Calculated properties

At the hybrid DFT (HSE06) level, spinel Ni2GeO4 shows a volume per atom of 10.0 Å³/atom. At the hybrid DFT (HSE06) level, LaLuPS in R3m, #160 (remark: doubtful: it includes the strain energy of another functional's geometry) shows a formation energy from the elements of -2.04 eV per atom. According to PET-MAD-S 1.6+D3(BJ) (machine-learned potential), NO2 in Im-3, #204 (2 GPa) (remark: without LO-TO splitting) has a highest optical phonon frequency at Γ of 1795 cm^-1. Measurements on NO2 (Im-3) at ambient pressure find a highest zone-centre phonon of 1724 cm⁻¹ (Raman). At the DFT (r2SCAN) level, Al3N2As in I-4m2, #119 shows an electronic DOS in a window of about ±0.2 eV centered on the Fermi energy of 0.047 states/eV per atom. According to rigid-ion Morse (force field), titanium tin oxide (TiSn2O6) in P-31m, #162 has a lowest q = 0 optical phonon frequency ν_opt (minus sign if imaginary) of 110.1 cm^-1. At the DFT-PBEsol level, lanthanum zirconium arsenide (LaZrAs) in P4/nmm, #129 shows an electronic DOS in a window of about ±0.2 eV centered on the Fermi energy of 0.807 states/eV per atom, an isotropic shear modulus μ (Hill approximation) of 28.76 GPa, a Hill Young's modulus E_H of 77.43 GPa, a c11 of 115.9 GPa, a c12 of 83.49 GPa and a c13 of 55.68 GPa. According to WC, Al3AsSb2 in P3m1 (-2.4% biaxial strain in the (0001) plane) has a theoretical bandgap of 0.45 eV. At the PET-MAD-S 1.6+D3(BJ) (machine-learned potential) level, K2NaLiSSe in Pmm2, #25 (biaxial ε_∥ = +1%, (100) plane) shows an energy relative to the unstrained structure of 0.857 meV per atom and a mean in-plane stress σ_∥ (positive = tensile) of 0.549 GPa. At the SevenNet-l3i5 (machine-learned potential) level, the Pt-Au-In-Sn compound Pt3AuInSn in P3m1, #156 shows a lowest q = 0 optical phonon frequency ν_opt (minus sign if imaginary) of 41.65 cm^-1. At the PET-OMat-S (machine-learned potential) level, SnGeSi4 in I-4m2, #119 (biaxial ε_∥ = -2.25%, (001) plane) shows a volume per atom of 22.5 Å³/atom. According to rVV10, In3Ga5Se5S3 in P3m1, #156 (under biaxial strain of +1.5% in the (0001) plane, other dimensions fixed) (remark: without LO-TO splitting) has a highest optical phonon frequency at Γ of 283 cm^-1. According to PET-OMat-S (machine-learned potential), the In-Ni-Sn compound InNiSn in F-43m, #216 has an isotropic shear modulus μ (Hill approximation) of 34.61 GPa, a Hill Young's modulus E_H of 90.48 GPa, a c11 of 131.2 GPa, a c12 of 51.66 GPa, a c44 of 31.55 GPa and a Poisson's ratio ν_H in the Hill approximation of 0.307. At the DFT (LDA) level, copper cadmium gallium telluride (CuCd2GaTe4) in I-42m, #121 shows a volume per atom of 29.8 Å³/atom. At the r²SCAN50 level, barium tantalum oxide (Ba5Ta4O15) in P-3m1, #164 (uniaxial ε_[1-100] = +1.6%, ε_⊥ = 0) shows a theoretical lowest direct bandgap of 7.930 eV, an energy relative to the unstrained structure of 3.027 meV per atom and a tension-positive uniaxial stress of 4.225 GPa. At the DFT (r2SCAN) level, ordered Ba0.5Ca0.5Y2 in P4/mmm, #123 shows a volume per atom of 38.3 Å³/atom. At the hybrid DFT (HSE06) level, Ba2Sc2Ag2Te5Se in Amm2, #38 (remark: doubtful: it includes the strain energy of another functional's geometry) shows a formation energy referenced to the Cmcm phases of BaScAgSe3 and BaScAgTe3 of 0.604 meV per atom. At the DFT (r2SCAN) level, LaLuNb2S8 in I-4 shows a formation energy from the elements of -1.50 eV per atom. At the hybrid DFT (HSE06) level, cesium gold phosphide (Cs3Au3P2) in R-3m, #166 (+1.5% uniaxial strain parallel to [11-20]) (remark: without LO-TO splitting) shows a highest optical phonon frequency at Γ of 300 cm^-1. At the DFT (r2SCAN) level, MgCN2 in P63/mmc, #194 shows a volume per atom of 10.9 Å³/atom. At the HISS+SOC level, MgCdSe2 in R3m shows a volume per atom of 27.3 Å³/atom. According to rVV10, ZrSn3S6Te2 in P3m1, #156 (remark: without LO-TO splitting) has a highest optical phonon frequency at Γ of 312 cm^-1. At the MACE-MPA-0 (machine-learned potential) level, RbLiCdO2 in C2/m (+3% biaxial strain in the (001) plane, other dimensions held) shows an energy relative to the unstrained structure of 10.33 meV per atom and a mean in-plane stress σ_∥ (positive = tensile) of 3.040 GPa. According to DFT-PBEsol, PtAsS in Pmn21, #31 has a formation energy from the elements of -0.42 eV per atom. According to DFT (r2SCAN), LaSnO in P4/nmm has a ρ_0λ along c of 148.1 10⁻¹⁶ Ω m².